Simulation summary

## CdZn4Se3Te2 (Cm)
vdW-DF3-opt2 results
calculated smallest direct gap: 0.521 eV

## Cu2CdSiS2Se2 (C2), +0.75% shear strain between [100] and [010]
LDA results
calculated smallest direct gap: 0.552 eV

## P2O3 (R3m, No. 160)
r2SCAN+D3(BJ) results
calculated smallest direct gap: 4.574 eV

## MgZn2InGaO6 (Pm, No. 6), +1.5% biaxial strain in the (001) plane, other dimensions held
PBE0@PBE results
calculated smallest direct gap: 3.356 eV

## SrZrO3 (Pnma, No. 62)
PBE0 results
calculated smallest direct gap: 6.126 eV

## Sr3V2O8 (C2/m, No. 12), on the lattice of Ca3V2O8
r2SCAN results
calculated smallest direct gap: 4.279 eV
measured: unstrained Sr3V2O8 (R-3m): band gap 3.45 eV (powder, 295 K, UV-visible diffuse reflectance)

## C4Br2F6Te (C2/c, No. 15), at 1.5 GPa
CAM-B3LYP+SOC results
calculated smallest direct gap: 6.233 eV

## SrCaO2 (R-3m, No. 166), +1% biaxial strain in the (0001) plane
PBEsol results
calculated smallest direct gap: 3.471 eV

## C16H6S6 (C2/c, No. 15), at 1 GPa
r2SCAN+D4 results
calculated smallest direct gap: 1.781 eV

## PCl5 (P2_1/c, No. 14)
evGW@r2SCAN results
calculated smallest direct gap: 6.268 eV

## C12H8O2S (C2/c, No. 15), at 0.5 GPa
GAM results
calculated smallest direct gap: 2.928 eV

## BiS2 (C2/m, No. 12), at 4 GPa
r2SCAN+D3(BJ) results
calculated smallest direct gap: 1.555 eV

## CsKGe2As2 (P3m1)
SCAN0 results
calculated smallest direct gap: 1.351 eV
median energy of the optical transitions: 4.498 eV

## GeH4 (P2_12_12_1, No. 19)
HSE06 results
calculated smallest direct gap: 7.223 eV

## Mg2SnSe4 (Cmc2_1, No. 36)
GW (G₀W₀@HSE06) results
calculated smallest direct gap: 1.580 eV

## Ag3AsS4 (Pmn2_1, No. 31)
SCAN+rVV10 results
calculated smallest direct gap: 0.785 eV

## Pb3ZrTi2O9 (Pm)
HSE06 results
calculated smallest direct gap: 3.545 eV

## C4H6I2N2Zn (Cmcm), at 8 GPa
RS-DDH results
calculated smallest direct gap: 5.071 eV

## CsAu (Pm-3m, No. 221)
GW (G₀W₀@PBE) results
calculated smallest direct gap: 2.509 eV

## Ca4SbSe2Cl (I4/mmm, No. 139), on the lattice of Ca4AsSe2Cl
PBEsol results
calculated smallest direct gap: 0.940 eV

## NaHCl2 (Pnnm, No. 58), +1.5% uniaxial strain along [010]
evGW0@r2SCAN results
calculated smallest direct gap: 8.912 eV

## Mg2SiS4 (P-3m1), -2% uniaxial strain along [11-20]
r2SCAN results
calculated smallest direct gap: 2.858 eV

## La6SiC2I6 (C2/m)
HSE12 results
calculated smallest direct gap: 1.073 eV

## C2H7N3Se2 (P-1, No. 2)
TM results
calculated smallest direct gap: 1.330 eV

## Ca4Nb2O9 (P63/m)
LC-ωPBE results
calculated smallest direct gap: 11.46 eV

## dimorphite (As4S3), -1% biaxial strain in the (001) plane
HSE06+D3 results
remark: doubtful: the cell may not be fully relaxed
calculated smallest direct gap: 2.938 eV
energy relative to the unstrained cell: 0.268 meV/atom
mean in-plane stress, positive in tension: -0.074 GPa

## Cd3Hg2S5 (Imm2), +1.5% biaxial strain in the (001) plane
TASK results
calculated smallest direct gap: 1.420 eV

## Ge2SeTe (Pmn21), +2.4% biaxial strain in the (010) plane
GW (G₀W₀@HSE06) results
calculated smallest direct gap: 1.202 eV

## NaLi2AcP2 (P-3m1, No. 164), +1.6% uniaxial strain along [0001], other dimensions held
HSE12 results
calculated smallest direct gap: 2.072 eV
median energy of the optical transitions: 5.003 eV

## Pb4Cd2TeSSe4 (C2, No. 5), +1.6% biaxial strain in the (100) plane
GW (G₀W₀@r2SCAN) results
calculated smallest direct gap: 1.137 eV

## SeO2 (P42/mbc)
DD-RSH-CAM results
calculated smallest direct gap: 6.683 eV
median energy of the optical transitions: 10.17 eV

## AlO (P4_12_12, No. 92)
HSE06 results
calculated smallest direct gap: 4.124 eV